First-principles data

- CuGaTeS (space group Cc): AM05 mean atomic volume 22.3 Å³ per atom
- Ti2HgCl4 (space group C2/m): r²SCAN+D3(BJ) mean atomic volume 24.3 Å³ per atom
- IrLu (space group P63/mmc, #194), under uniaxial strain of +1.2% in the [0001] direction: DFT (r2SCAN) mean atomic volume 21.5 Å³ per atom [measured: unstrained IrLu (Pm-3m): volume = 18.46 Å³/atom (diffraction)]
- CoMnTe (space group F-43m, #216): DFT (r2SCAN) mean atomic volume 16.6 Å³ per atom
- PbIn2HgBr4 (space group C2/m, #12): DFT (PBEsol) mean atomic volume 31.2 Å³ per atom
- B4NP2As (space group R3m, #160): DFT (PBEsol) mean atomic volume 10.7 Å³ per atom
- InGa4AsBi4 (space group R3m, #160): PET-OMat-S (machine-learned potential) mean atomic volume 33.0 Å³ per atom
- Mg3CdZn4S8 (space group P3m1): DFT (r2SCAN) mean atomic volume 21.4 Å³ per atom
- Cd3Zn3S2Se4 (space group P3m1): Stillinger-Weber (force field) mean atomic volume 24.2 Å³ per atom
- Rb4Pd2As3P (space group Pm): DFT (r2SCAN) mean atomic volume 30.5 Å³ per atom
- BSi2As (space group I-42d, #122): hybrid DFT (HSE06) mean atomic volume 16.2 Å³ per atom
- WSnBaO6 (space group P312, #149): MACE-MPA-0 (machine-learned potential) mean atomic volume 16.5 Å³ per atom
- InPd2Gd (space group Fm-3m, #225): DFT (r2SCAN) mean atomic volume 19.6 Å³ per atom [measured: volume = 19.27 Å³/atom (diffraction)]
- SrNa4As2 (space group R-3m, #166): MACE-MPA-0 (machine-learned potential) mean atomic volume 25.7 Å³ per atom
- PbIn2SrCl6 (space group R3, #146): hybrid DFT (HSE06) mean atomic volume 34.7 Å³ per atom
- PtGe2 (space group Fm-3m): TPSS mean atomic volume 18.5 Å³ per atom [measured: PtGe2 (Pnnm): volume = 17.39 Å³/atom (diffraction)]